Ge1 O6 Se2 [P2₁/c, #14]; DFT (PBE); formation enthalpy -0.99 eV per atom
Hf1 Mo1 N2 [P-6, #174]; DFT (PBE); formation enthalpy -1.05 eV per atom
wurtzite GaSb [P6₃mc, #186]; PBE+D3; formation enthalpy -0.16 eV per atom; vs experimental value: GaSb (F-43m): formation enthalpy -41.9 kJ/mol
YAl3O6 [R3]; r2SCAN meta-GGA (remark: doubtful: it includes the strain energy of another functional's geometry); formation enthalpy -3.43 eV per atom
O6 Pb1 Sr1 Ti2 [P4/mmm, #123]; DFT (PBEsol); formation enthalpy -2.81 eV per atom
Ga4 S1 Se3 [P3m1, #156]; PBE+D3(BJ); formation enthalpy -0.60 eV per atom
ZrTa5C6 [C2/m]; MACE-MPA-0 (machine-learned potential); formation enthalpy -0.71 eV per atom
NdNi8SiP4 [Pmmn]; DFT (PBE); formation enthalpy -0.67 eV per atom
As1 Nb4 P3 [C2, #5]; DFT (PBEsol); formation enthalpy -1.01 eV per atom
PbCdSSe [P-6m2]; PET-OMAD-S (machine-learned potential) (remark: doubtful: it includes the strain energy of another functional's geometry); formation enthalpy -0.32 eV per atom
Hg6 S1 Se1 Te4 [C222, #21]; PBE+D3(BJ); formation enthalpy -0.18 eV per atom
Bi2 Nb1 Ta1 [Imm2, #44]; rVV10; formation enthalpy 0.52 eV per atom
O6 Sn1 Sr2 Ti1 [P4/mmm, #123], started as P4mm; SevenNet-l3i5 (machine-learned potential); formation enthalpy -2.66 eV per atom
ilmenite-type ZnSnO3 [R-3]; DFT (PBE); formation enthalpy -1.51 eV per atom
Hf1 N1 W1 [Cm, #8]; DFT (PBEsol); formation enthalpy -0.90 eV per atom
Re1 S3 Te1 W1 [P3m1, #156]; SCAN (remark: doubtful: it includes the strain energy of another functional's geometry); formation enthalpy -0.31 eV per atom